RPBE gives ordered MnS₀.₅Se₀.₅ in C222, no. 21 (+2.25% shear strain between [001] and [100]) a net spin moment of 0.0 μB per atom.

r2SCAN meta-GGA gives beta-NiZn in Pm3̄m, no. 221 (on the lattice of NiMn) a net spin moment of 0.1 μB per atom.

DFT (PBE) predicts that RuRhCo₂ in C2/m, no. 12 (+2% biaxial strain in the (100) plane) has a net spin moment of 0.8 μB per atom.

rSCAN gives a sheet of CoBr2 a net spin moment of 1.0 μB per atom.

PBE+D3(BJ) predicts that AlVO2Se2 in P-6m2 (remark: doubtful) has a net spin moment of 0.1 μB per atom.

DFT (PBE) gives L12 Fe₃Ni (-3.6% biaxial strain in the (111) plane) a net spin moment of 1.3 μB per atom.

DFT-LDA predicts that CoAgAl in P3m1, no. 156 has a net spin moment of 0.3 μB per atom.

r2SCAN meta-GGA predicts that MnCo3 in P-6m2 has a net spin moment of 2.1 μB per atom. Experiment gives Co0.75Mn0.25 (alloy, Fm-3m) a saturation moment per atom of 0.5 μB (magnetisation).